DFT results

| crystal | space group | case | observed | method | remark | V/N [Å^3/atom] |
|---|---|---|---|---|---|---|
| Mn6AlBSb | P-6 | - | - | GGA-PBEsol | - | 12.1 |
| Hf3 N4 Ti1 | Pm-3m | - | - | revPBE | - | 11.4 |
| FeCoPd | Imm2 | - | - | EAM (force field) | - | 12.7 |
| Ag2O (disilver oxide) | Fm-3m | - | Ag2O (Pn-3m): volume = 17.50 Å³/atom (diffraction) | r²SCAN | - | 15.5 |
| YAl3N4 | Pmmm | - | - | PET-MAD-S 1.6 (machine-learned potential) | - | 10.0 |
| C1 Ge1 Sn2 | Pm | P = 6 GPa | - | optB88-vdW | - | 19.2 |
| Cd3 Te4 Zn1 | Cmmm | - | - | AM05 | - | 26.0 |
| W3Pt2Al4 | C222 | - | - | EAM (force field) | doubtful: it relaxed to a cell whose proportions differ from the given one's by over 8% | 17.2 |
| gamma-TiCu | - | P = 6 GPa | TiCu (P4/nmm) at ambient pressure: volume = 14.22 Å³/atom (diffraction) | PET-OMAD-S (machine-learned potential) | - | 13.3 |
| mcconnellite (copper(I) chromite) | - | - | volume = 10.91 Å³/atom (diffraction) | rigid-ion Morse (force field) | not the ground state | 11.2 |
| Ge1 N8 Pb1 Si4 | R3m | - | - | GFN1-xTB (tight binding) | - | 10.0 |
| Ge2 Si3 | Cm | - | - | GFN1-xTB (tight binding) | - | 22.9 |
| sarcopside-type Ni3P2O8 | - | uniaxially strained by +1% along [010] | unstrained Ni3P2O8 (P21/c): volume = 10.65 Å³/atom (diffraction) | GGA-PBEsol | - | 10.5 |
| rutile TiO2 | P42/mnm | at 6 GPa | TiO2 (P42/mnm) at ambient pressure: volume = 10.39 Å³/atom (diffraction) | GFN1-xTB (tight binding) | - | 8.9 |
| Ti2NbMoSi4 | Pmm2 | - | - | GGA-PBE | - | 15.1 |
| K2 Li8 Nb1 O10 Ta1 | P1 | - | - | SevenNet-0 (machine-learned potential) | - | 11.4 |
| O3-sodium cobalt oxide | - | - | - | CHGNet 0.3.0 (machine-learned potential) | - | 9.8 |
| Cd2 Hg1 S3 | P3m1 | - | - | GGA-PBEsol | - | 24.9 |
| Co1 P1 Ti1 | Pnma | - | - | GGA-PBE | - | 12.2 |
| Zn2TiSnO6 | C2/m | - | - | rigid-ion Morse (force field) | - | 12.1 |
| WO3 | Cmcm | - | WO3 (P21/c): volume = 13.22 Å³/atom (diffraction) | GGA-PBEsol | - | 14.0 |
| Hg1 Y1 | Pm-3m | (001) biaxial strain, ε = -2% | unstrained Hg1 Y1 (Pm-3m): volume = 24.96 Å³/atom (diffraction) | PET-OMat-S (machine-learned potential) | - | 25.5 |
| tiemannite (mercury(II) selenide) | - | (001) biaxial strain, ε = +1.2% | unstrained HgSe (F-43m): volume = 28.15 Å³/atom (diffraction) | Stillinger-Weber (force field) | - | 28.4 |
| TiCrAlC | P3m1 | - | - | SevenNet-0 (machine-learned potential) | - | 12.5 |